First-principles data

Task: estimate the DFT-PBEsol result for PbGe3Si14C2 (Pm) (-2% biaxial strain in the (100) plane).
Answer: energy relative to the unstrained structure 8.336 meV/atom and direction-averaged in-plane stress σip (positive for tension) -3.478 GPa

Task: estimate the revTPSS result for trigonal Fe2Mn3Pt (P-3m1) ((0001) in-plane biaxial strain of -1.2%).
Answer: D(E) averaged from about 0.2 eV below to about 0.2 eV above EF 0.688 states/eV per atom, electron spin polarization in an energy window around EF 77.65 % and max. atomic spin moment ms 2.798 Bohr magnetons

Q: What does DFT-r2SCAN give for tetragonal VWMoPd (P4mm) (ordered P4mm structure with 29% unlike-atom pairs)?
A: The cell volume per atom is 15 A^3/atom.

Task: estimate the DFT-PBEsol result for monoclinic In2Hf2O7 (C2/m).
Answer: heat of formation -2.5 eV per atom

Q: What does HSE06+D3 give for triclinic C6H8N10O10 (P-1) ((010) in-plane biaxial strain of -1.6%)?
A: The cell volume per atom is 10 A^3/atom.
Experiment gives unstrained C6H8N10O10 (P-1) a volume of 10.11 Å³/atom (173 K, diffraction).

Task: estimate the HISS result for triclinic C30H36Br2N2O4 (P-1) (at 1 GPa) (remark: doubtful).
Answer: harmonic average of the effective mass of holes over crystal directions 1.964 m_e

Task: estimate the r2SCAN+D3(BJ) result for rhombohedral LaH2Cl (R-3m).
Answer: volumetric mass density 4.265 g cm⁻³, average distance from each atom to its closest neighbor 2.480 angstrom, a 3.992 angstrom, c-axis length 29.86 angstrom and average nearest-neighbor distance at the 7-coordinate Cl site 2.986 angstrom

Q: What does DFT-HSE06 give for trigonal GaAlSb2 (P3m1)?
A: The cell volume per atom is 29 A^3/atom.